We ran PBE0 on PbZnSSe (P63mc) and found that its calculated min. direct gap is 2.298 eV.

When K$_2$SrTa$_2$O$_7$ (I4/mmm) (uniaxial strain ∥ [110]: -1%) is calculated with DFT (r2SCAN), the calculated min. direct gap is 3.072 eV.

When Ga$_2$Ti$_2$O$_7$ (C2/m) is calculated with DFT-PBEsol, the calculated min. direct gap is 3.137 eV.

When Cs$_2$GeCl$_3$Br (I4mm) is calculated with DFT (r2SCAN), the calculated min. direct gap is 1.809 eV.

We ran TM on Ga$_2$AlB$_2$P$_5$ (R3m) and found that its calculated min. direct gap is 0.928 eV.

We ran DFT (r2SCAN) on burnt lime ((110) biaxial strain, ε = -3.6%) and found that its calculated min. direct gap is 4.365 eV. Measurements on unstrained CaO (Fm-3m) find a smallest direct gap of 7.08 eV (assigned to Γ though others put the least direct gap at X, at an unstated temperature).

When Pb2I3Br (P-3m1) (on the lattice of Ba2I3Br) is calculated with MN12-SX, the calculated min. direct gap is 2.292 eV.

When wurtzite ZnO (P63mc) (-1.2% biaxial strain in the (10-10) plane) is calculated with hybrid DFT (HSE06), the calculated min. direct gap is 2.481 eV, the directionally averaged hole effective mass (harmonic mean) is 0.759 m₀, the E(ε) − E(0) is 2.351 meV per atom and the mean in-plane stress (negative in compression) is -2.366 GPa. In experiments on unstrained ZnO (wurtzite, P63mc), the band gap is 3.2 eV and the hole mass is 0.59 m_e (single value).

When Sb4SSe3Te2 (R3m) (-2% biaxial strain in the (0001) plane) is calculated with HSE06+D3, the calculated min. direct gap is 0.726 eV, the directionally averaged hole effective mass (harmonic mean) is 3.305 m₀, the E(ε) − E(0) is 7.068 meV per atom and the mean in-plane stress (negative in compression) is -2.021 GPa.

When K$_5$PtAuO$_2$ (P4/mmm) is calculated with sX-LDA, the calculated min. direct gap is 0.790 eV.

We ran hybrid DFT (HSE06) on ordered KBr$_{0.8}$I$_{0.2}$ (C2/m) (cell parameters taken from Tl$_5$Br$_4$I) and found that its calculated min. direct gap is 4.933 eV.

When CuCNS (P6$_3$mc) is calculated with DFT (r2SCAN), the calculated min. direct gap is 2.706 eV. In the lab, CuCNS (rhombohedral beta-CuCNS, R3m) shows a smallest direct gap of 3.84 eV (film, UV-vis absorption).

When wurtzite magnesium selenide (P6$_3$mc) is calculated with hybrid DFT (HSE06), the calculated min. direct gap is 3.640 eV and the directionally averaged hole effective mass (harmonic mean) is 0.591 m₀. In the lab, MgSe (zinc blende, F-43m) shows a band gap of 4.05 eV (300 K).

We ran HISS on LiLuNiSi (F$\bar{4}$3m) and found that its calculated min. direct gap is 1.299 eV and its directionally averaged hole effective mass (harmonic mean) is 0.231 m₀.

We ran hybrid DFT (HSE06) on Li$_7$TaO$_6$ (R3) ((10$\bar{1}$0) biaxial strain, ε = +1%) and found that its calculated min. direct gap is 6.330 eV, its directionally averaged hole effective mass (harmonic mean) is 1.162 m₀, its E(ε) − E(0) is 1.003 meV per atom and its mean in-plane stress (negative in compression) is 1.962 GPa.

We ran SOGGA on CN$_2$OS$_2$ (P2$_1$2$_1$2$_1$) and found that its calculated min. direct gap is 2.455 eV.